PBE run on Zr2SrBaS6 in P-6m2, 0.5 GPa finished: unit cell dimension a = 6.822 Å, unit-cell edge length c = 6.220 Å, density = 3.973 g/cc, average nearest-neighbor distance = 2.728 Å, smallest first-neighbour distance of barium = 3.412 Å, distance from Ba to its farthest first-shell neighbor = 3.650 Å
PW91 run on PdPtSe2S2, nanosheet, uniaxial Δa/a_0 = +1.5%, with a the shortest lattice vector (remark: doubtful) finished: VBM depth below vacuum = 5.79 eV
PET-OMAD-S (machine-learned potential) run on AgIrRu2 in Pmm2 finished: bulk modulus B = 260 GPa
PBE run on Cd6S2Se3Te in P3m1 (remark: doubtful: it includes the strain energy of another functional's geometry) finished: enthalpy of formation = -0.55 eV/atom
r2SCAN run on L10 FeNi, +1.5% [001] uniaxial strain finished: average DOS within approximately ±0.2 eV of the Fermi level = 0.613 states/eV per atom, ⟨v_F⟩ = 5.042 10⁵ m/s, spin polarization around the Fermi energy = -51.79 %, maximum site-projected spin moment = 2.936 μB [measured: unstrained Fe0.5Ni0.5 (alloy, Fm-3m): ordered moment 2.6 μB (for Fe, neutron diffraction and magnetometry)]
PBE+U run on ReWCo2O8 in P2 (remark: doubtful) finished: average DOS within approximately ±0.4 eV of the Fermi level = 0.227 states/eV per atom, spin polarization around the Fermi energy = -82.50 %, maximum site-projected spin moment = 2.605 μB
r2SCAN run on TaTiSiGe in Pmm2, +2% [010] uniaxial strain finished: average DOS within approximately ±0.2 eV of the Fermi level = 0.472 states/eV per atom, E(ε) − E(0) = 1.578 meV/atom, uniaxial normal stress (compression negative) = 2.108 GPa
GW (G0W0@PBEsol) run on BVO4 in I-4, at 2 GPa finished: theoretical energy gap = 5.29 eV
PBE run on ZnPbS2 in P3m1 finished: volume = 27.0 A^3/atom
LDA run on TaNbCSi in Pmm2 finished: volume = 14.0 A^3/atom
LDA run on ZrSc2SrO6 in R32 finished: theoretical minimum vertical band gap = 3.130 eV
GFN1-xTB (tight binding) run on Ga2InP3 in Imm2 finished: bulk modulus B = 72 GPa
r²SCAN+rVV10 run on L12 Pt3Sc in Pm-3m finished: volume = 15.7 A^3/atom [measured: volume 15.45 Å³/atom (diffraction)]
AM05 run on TiBi2MgO6 in R3 finished: theoretical energy gap = 2.56 eV
PBEsol run on Pb7S5Te2 in C2/m (remark: doubtful: the gap is so narrow that the bands may be inverted) finished: hole effective mass (harmonic mean over directions) = 0.130 m0
PBEsol run on NbScB4 in P6/mmm finished: enthalpy of formation = -0.96 eV/atom
PBE run on Al2ZnCGe in P3m1 finished: density = 4.004 g/cc
GFN1-xTB (tight binding) run on SnSi11 in Cm finished: theoretical minimum vertical band gap = 0.272 eV
PBEsol run on Ni6Ir2GeSi7 in Pm, (001) biaxial strain, ε = +1% finished: average DOS within approximately ±0.4 eV of the Fermi level = 0.270 states/eV per atom, E(ε) − E(0) = 2.218 meV/atom, direction-averaged in-plane stress σ_ip (positive for tension) = 2.834 GPa
PET-MAD-S 1.6 (machine-learned potential) run on B1 hafnium(IV) carbide, strained +2.25% in shear between [001] and [110] (remark: without LO-TO splitting) finished: highest Γ-point phonon frequency = 419 cm⁻¹
SevenNet-0 (machine-learned potential) run on paraelectric lithium metaniobate finished: volume = 11.2 A^3/atom [measured: volume 10.29 Å³/atom (diffraction)]
PBEsol run on Ti2PbBaO6 in Pmm2, strained +3% in shear between [001] and [010] (remark: doubtful) finished: hole effective mass (harmonic mean over directions) = 0.888 m0
PBE run on Pb3STe2 in I4/mmm finished: enthalpy of formation = -0.40 eV/atom
PBEsol run on ZrN in P63/mmc, +3% biaxial strain in the (0001) plane finished: average DOS within approximately ±0.2 eV of the Fermi level = 0.247 states/eV per atom, E(ε) − E(0) = 37.41 meV/atom, direction-averaged in-plane stress σ_ip (positive for tension) = 16.52 GPa
PBEsol run on γ-elemental iron (remark: not the ground state) finished: average DOS within approximately ±0.2 eV of the Fermi level = 1.637 states/eV per atom, ⟨v_F⟩ = 3.779 10⁵ m/s, spin polarization around the Fermi energy = -8.27 %, maximum site-projected spin moment = 0.422 μB [measured: ordered moment 0.7 μB (fcc, for Fe, metastable fcc phase)]
PBE run on lanthanum yttriate (LaYO3) in P3m1, cell parameters taken from LaScO3 finished: theoretical minimum vertical band gap = 4.520 eV
CHGNet 0.3.0 (machine-learned potential) run on HfSiO4 in F-43m, +1% biaxial strain in the (111) plane finished: E(ε) − E(0) = 1.387 meV/atom, direction-averaged in-plane stress σ_ip (positive for tension) = 1.003 GPa
LDA run on SiGe in P-3m1 finished: elastic stiffness constant C44 = 47.31 GPa
PBE0@PBE run on Pb2SSe, nanosheet finished: theoretical energy gap = 2.32 eV
PBE run on Mn2ZrSnO6 in R3 finished: magnetization M = 0.00 μ_B/atom
PBE run on ZrSi5N8 in Pm, on the lattice of TiSi5N8 finished: theoretical energy gap = 2.81 eV
MACE-MPA-0 (machine-learned potential) run on VScSi2 in Pmma finished: bulk modulus B = 109 GPa